Simulation summary

trigonal Cs$_{3}$Sb$_{2}$I$_{9}$ [P$\bar{3}$m1] | HSEsol | a-axis lattice constant: 8.386 Å | lattice parameter c: 10.321 Å [experiment: a = 8.407, c = 10.399 Å (layered polymorph, 300 K, powder XRD)]
orthorhombic Rb(H$_{2}$SeO$_{3}$)(HSeO$_{3}$) [P2$_{1}$2$_{1}$2$_{1}$] | MS2 | a-axis lattice constant: 5.961 Å | b-axis length: 6.414 Å | lattice parameter c: 17.855 Å [experiment: a = 5.919, b = 6.252, c = 17.951 Å (diffraction, on the paper's own axes)]
monoclinic InCl$_{3}$ [C2/m] | SCAN | a-axis lattice constant: 6.463 Å | b-axis length: 11.174 Å | lattice parameter c: 6.441 Å | unit-cell angle β: 109.04 ° [experiment: a = 6.415, b = 11.09, c = 6.292 Å (229.99 K, X-ray diffraction, on the paper's own axes)]
cementite (Fe3C) [Pnma] | HSE06 hybrid DFT | a-axis lattice constant: 5.298 Å | b-axis length: 6.454 Å | lattice parameter c: 4.763 Å [experiment: a = 5.084, b = 6.757, c = 4.518 Å (320 K, diffraction, on the paper's own axes)]